First-principles data

formula  space group  system  theory  remark  result  expt.
C₂N₂S₃  Pnma  -  HSE06+D3(BJ)  -  cell volume per atom 18.9 A^3/atom  volume = 20.20 Å³/atom (diffraction)
TlAuPd₂  Pm-3m  -  DFT (PBEsol)  -  E_f -0.14 eV atom⁻¹  -
VMn2Si  P4/mmm  -1.5% biaxial strain in the (001) plane  PBEsol+DMFT  -  calculated E_gap 0.00 eV  -
Tl₂PdF₆  P-3m1  -  DFT (LDA)  -  bulk modulus B 53 GPa  -
Al₃Ga₅Se₇S  P3m1  at 0.5 GPa  HSE06+D3  -  calculated Eg^dir 1.812 eV; hole effective mass (harmonic mean over directions) 0.587 m₀  -
ZrMnRh2  P4/mmm  -  PET-OMat-S (machine-learned potential)  -  bulk modulus B 162 GPa  -
Tl₂VF₄  I4/mmm  -1% biaxial strain in the (110) plane  DFT (r2SCAN)  -  cell volume per atom 16.9 A^3/atom  -
GeSe₃  P2₁/m  -  DFT (LDA)  -  E_f -0.07 eV atom⁻¹  -
Co₄Sc₅Si  P4/mmm  -  WC  -  net spin moment 0.14 Bohr magnetons per atom  -
BiAgCa  P6₃mc  -  LDA+SOC  -  cell volume per atom 24.6 A^3/atom  -
AlW₄GeC₂  P-6m2  -  DFT (LDA)  -  electronic density of states near the Fermi level (within about 0.2 eV) 0.559 states/eV per atom  -
B19 PdTi  -  -0.5% uniaxial strain along [001]  DFT (r2SCAN)  -  electronic density of states near the Fermi level (within about 0.2 eV) 1.066 states/eV per atom; Fermi-surface average of vF 3.200 10⁵ m/s; strain-induced change in total energy 0.262 meV atom⁻¹; σ_uniaxial (tensile > 0) -0.869 GPa  -
In9SnBi2  P4/mmm  -  PET-MAD-S 1.6 (machine-learned potential)  without LO-TO splitting  maximum zone-center phonon frequency (no LO-TO splitting) 101 cm⁻¹  -
Cd₆Hg₂S₇Se  P3m1  -  hybrid DFT (HSE06)  -  E_onset (α = 10 μm⁻¹) 3.102 eV; R(589 nm) 19.65 %; index of refraction at 589 nm 2.544; extinction coefficient κ (λ = 589 nm) 0.321; index of refraction at 193 nm 2.302; extinction coefficient κ (λ = 193 nm) 1.193  -
Ga₄BP₅  R3m  -  PET-OMAD-S (machine-learned potential)  -  cell volume per atom 18.3 A^3/atom  -
Zn₃SiS₂F₆  P-3m1  -  CAM-B3LYP  -  calculated E_gap 7.61 eV  -
Bi₄PbSrO₈  Cm  -  DFT (r2SCAN)  doubtful: it includes the strain energy of another functional's geometry  E_f -1.58 eV atom⁻¹  -
SbS  P63mc  -  rVV10  -  mass density 4.241 g cm⁻³; length of lattice vector a 4.955 Å; c 5.665 Å  -
Sn₂Hg₂STe₃  Pmmm  -  MACE-MPA-0 (machine-learned potential)  -  cell volume per atom 29.3 A^3/atom  -
PdLaSb₂  P4/nmm  -  hybrid DFT (HSE06)  -  electronic density of states near the Fermi level (within about 0.4 eV) 0.459 states/eV per atom  -
Pt₂CaSrO₆  C2/m  -  DFT (PBEsol)  -  bulk modulus B 161 GPa  -
SrAgAs  P-6m2  -  DFT (PBEsol)  -  C13 19.65 GPa; C33 83.12 GPa; C44 22.23 GPa; Poisson's ratio νH in the Hill approximation 0.269; aggregate compressional wave velocity VP 3.996 km s⁻¹; polycrystalline shear wave velocity 2.245 km s⁻¹  -
Sn₂ScLiO₆  R3  -  DFT (r2SCAN)  -  calculated E_gap 3.35 eV  -
InAl3Te4  P63mc  -  PBEsol+D3  -  calculated Eg^dir 1.265 eV  -
GaLiS₂  P-4m2  -  PBE0  -  calculated E_gap 4.08 eV  GaLiS2 (Pna21): band gap = 4.15 eV
HgCuNaSiS₄  I-4  -  PET-OMat-S+D3(BJ) (machine-learned potential)  without LO-TO splitting  maximum zone-center phonon frequency (no LO-TO splitting) 505 cm⁻¹  -
FePb4  P4/mcc  -  DFT (r2SCAN)  doubtful  electronic density of states near the Fermi level (within about 0.4 eV) 0.523 states/eV per atom; maximum phonon frequency at Γ (simulation cell) 163.2 cm⁻¹  -
RuTaP  Pnma  -  DFT (PBEsol)  -  electronic density of states near the Fermi level (within about 0.4 eV) 0.348 states/eV per atom  -
In₃Rh  P4₂/mnm  at 4 GPa  DFT (r2SCAN)  -  length of lattice vector a 6.964 Å; c 7.045 Å; mass density 8.698 g cm⁻³; average nearest-neighbour interatomic distance 2.631 Å; shortest interatomic distance involving Rh 2.629 Å  In3Rh (P42/mnm) at ambient pressure: a = 6.983, c = 7.111 Å (single crystal, single-crystal XRD)
Fe₂AgSbTe₄  Aem2  -  DFT (PBEsol)  -  cell volume per atom 29.0 A^3/atom  -
SiI₃At  Pmn2₁  -  mTASK  -  hole effective mass (harmonic mean over directions) 1.527 m₀  -
MoZrSi  I4/mmm  -  hybrid DFT (HSE06)  doubtful: it includes the strain energy of another functional's geometry  relative energy vs. the Pnma polymorph 92.89 meV atom⁻¹  -